Calculated properties

tetragonal Rb2ZnGeSe4 (space group P4_2/mcm) by PET-OMAD-S (machine-learned potential) -> transverse speed of sound in a polycrystal 1.544 km/s, elastic Debye temperature 173.1 K
cubic CoFe7 (space group Fm-3m) by TM -> density of states within about 0.2 eV of the Fermi level 1.130 states/eV per atom, spin polarisation near the Fermi level -73.25 %, largest spin moment on one atom 2.633 μB
Hf5C4P (space group Immm) by MACE-MPA-0 (machine-learned potential) (remark: without LO-TO splitting) -> highest zone-center phonon frequency 595 cm-1
tetragonal La2PtAuGa4Al8 (space group I4/mmm) by r2SCAN+rVV10 -> density of states within about 0.4 eV of the Fermi level 0.215 states/eV per atom
tetragonal GdBi2O4Cl (space group P4/mmm), (001) plane strained biaxially by -2% by PBEsol -> largest spin moment on one atom 6.810 μB, energy relative to the unstrained cell 10.35 meV/atom, mean in-plane stress, positive in tension -5.111 GPa
tetragonal Sc2SnTe (space group I-42d) by HSE06 -> calculated band gap 0.82 eV
monoclinic AgInTe2 (space group P2_1) by SevenNet-l3i5 (machine-learned potential) -> volume 35.2 Å³/atom; vs measured: AgInTe2 (I-42d): volume = 33.02 Å³/atom (diffraction)
Mo3VSe8 (space group P-6m2) by r2SCAN+D3(BJ) -> lattice constant a 3.312 Å, lattice constant c 25.86 Å, density 6.558 g/cm³, mean distance to the nearest neighbour 2.517 Å
orthorhombic GaAlPBi (space group Pmn2_1) by r2SCAN+rVV10 -> density 5.520 g/cm³, mean distance to the nearest neighbour 2.452 Å, lattice constant a 4.126 Å, lattice constant b 7.242 Å, lattice constant c 6.780 Å, mean distance from the P site to its 4 nearest neighbours 2.425 Å
orthorhombic C4H3F2N (space group Pbca), under an applied pressure of 2 GPa by HSE06+D3(BJ) -> calculated smallest direct gap 4.548 eV
monoclinic In5GaNAs5 (space group Cm) by PBEsol -> density of states within about 0.4 eV of the Fermi level 0.133 states/eV per atom
tetragonal BaLaTi2N5 (space group P4/mmm) by PBEsol -> volume 13.9 Å³/atom
cubic Sc2Ti2O7 (space group Fd-3m) by PBEsol -> volume 10.6 Å³/atom
cubic Li3AsO4 (space group P-43n), (001) plane strained biaxially by +3% by PBEsol -> volume 10.7 Å³/atom
monoclinic C4Te6 (space group P2_1/c) by PBEsol0 -> calculated band gap 1.57 eV
monoclinic PtPd2Zn6 (space group C2/m), -2.25% (001) biaxial strain, out-of-plane dimension fixed by SevenNet-l3i5 (machine-learned potential) -> energy relative to the unstrained cell 13.42 meV/atom, mean in-plane stress, positive in tension -7.006 GPa